First-principles data

MACE-MPA-0 (machine-learned potential) gives VAuAl (Cmcm, No. 63) a highest Γ-point phonon frequency of the simulation cell of 263.5 cm⁻¹.
r2SCAN meta-GGA gives CoGa2 (P4/mmm, No. 123) (under biaxial strain of -1% in the (110) plane) a bulk resistivity at room temperature of 9 μΩ-cm.
HSE12s predicts that Sc9Ni2Pd (Immm, No. 71) has an electronic DOS in a window of about ±0.4 eV centered on the Fermi energy of 0.793 states/eV per atom and a mixing enthalpy with respect to Immm Sc3Ni and Immm Sc3Pd of 5.416 meV/atom.
rVV10 gives SiSe2 (Ibam, No. 72) (remark: doubtful: it relaxed to a cell whose proportions differ from the given one's by over 8%; without LO-TO splitting) a highest optical phonon frequency at Γ of 470 cm⁻¹. In the lab, it shows a highest zone-centre phonon of 515 cm⁻¹ (bulk chain structure of edge-sharing tetrahedra, Raman).
BLYP+D3 predicts that Ca4ClF7 (Pm) has a theoretical smallest valence-to-conduction band gap at the same k-point of 5.997 eV.
rigid-ion Morse (force field) predicts that orthorhombic tridymite (SiO2) (C2221, No. 20) (under biaxial strain of +1% in the (100) plane) has a volume of 16 Å^3/atom. Experimentally, unstrained SiO2 (C2221) has a volume of 15.08 Å³/atom (diffraction).
PBEsol+DMFT gives BaRh2GeAs (I4mm, No. 107) a theoretical band gap Eg of 0.0 eV.
EAM (force field) predicts that TiW3 (Immm) has a volume of 16 Å^3/atom.
DFT (PBEsol) predicts that Ga2Al3N5 (Imm2, No. 44) (at a pressure of 20 GPa) has a theoretical smallest valence-to-conduction band gap at the same k-point of 3.341 eV. In experiments on Ga2Al3N5 (alloy, P63mc), the band gap is 5.0 eV (film, 10 K, band-edge photoluminescence peak).
PET-MAD-S 1.6 (machine-learned potential) predicts that NbAsS (Immm, No. 71) (in the NbPS lattice) (remark: without LO-TO splitting) has a highest optical phonon frequency at Γ of 409 cm⁻¹.
r2SCAN+D3(BJ)-ATM predicts that CsLiGeF6 (P312, No. 149) has a total (electronic + ionic) dielectric constant of 5.
rev-vdW-DF2 gives SrAlGaPo4 (I222, No. 23) a volume of 36 Å^3/atom.
HSE06+D3(BJ) predicts that NbO2F (Cc, No. 9) (remark: without LO-TO splitting) has a highest optical phonon frequency at Γ of 1038 cm⁻¹.
DFT (PBEsol) gives CaZrGa (P4/nmm) an electronic DOS in a window of about ±0.2 eV centered on the Fermi energy of 0.792 states/eV per atom, a modulus of rigidity (Hill average) of 23.84 GPa, a Young's modulus E in the Hill approximation of 61.88 GPa, a single-crystal elastic constant C11 of 84.71 GPa, a single-crystal elastic constant C12 of 22.27 GPa and a single-crystal elastic constant C13 of 41.86 GPa.
r2SCAN meta-GGA gives HfNbCS (P-6m2) an E_f of -1.3 eV/atom.
SCAN+rVV10 predicts that SrGe2BrCl5 (Cm) has a volume of 27 Å^3/atom.